| crystal | symmetry | system | theory | result | experimental value |
|---|---|---|---|---|---|
| YScP₂O₈ | No. 119 | - | PBE | longitudinal wave velocity of the polycrystalline aggregate 7.627 km s⁻¹; S-wave velocity of the polycrystalline material 4.124 km s⁻¹; ΘD (elastic) 605.8 K | - |
| B1 barium telluride | - | - | HSEsol | calculated energy band gap 2.19 eV | - |
| chalcopyrite GaAlAs₂ | - | - | r2SCAN | mean atomic volume 22.9 Å^3/atom | - |
| bcc niobium | - | +0.75% equibiaxial strain in (001) | optB86b-vdW | in-plane ρλ product 3.876 10⁻¹⁶ Ω m²; ρλ along the c-axis 3.797 10⁻¹⁶ Ω m² | - |
| Zn₂SSe | No. 115 | +3% equibiaxial strain in (001) | PET-OMAD-S (machine-learned potential) | mean atomic volume 21.2 Å^3/atom | - |
| rock-salt strontium telluride | No. 225 | - | PBEsol on HSE06 bands with spin–orbit coupling | 300 K electron mobility averaged over x, y and z 71.04 cm² V⁻¹ s⁻¹; hole mobility μh at 300 K (averaged over directions) 53.53 cm² V⁻¹ s⁻¹ | - |
| D022 NbPd₃ | No. 139 | - | PBE | DOS near EF (about ±0.2 eV) 0.493 states/eV per atom; Fermi-surface average of vF 4.406 10⁵ m/s | - |
| scandium indium nitride (ScInN₂) | No. 115 | -0.5% equibiaxial strain in (001) | rSCAN | electron band mass 0.28 m₀ | - |
| Li2RhIn | F-43m | on the lattice of Li2AgIn | LDA | DOS near EF (about ±0.2 eV) 0.380 states/eV per atom; Fermi-surface average of vF 7.078 10⁵ m/s | - |
| cubic strontium chloride | - | -1% equibiaxial strain in (110) | PBE | calculated energy band gap 5.44 eV | unstrained SrCl2 (Fm-3m): band gap = 7.5 eV (Cl K and L2) |
| HfF2 | I4/mmm | - | LDA | mean atomic volume 11.6 Å^3/atom | - |
| GeSi₃ | No. 156 | -1% [0001] uniaxial strain | GW (G₀W₀@PBE) | calculated energy band gap 0.80 eV | - |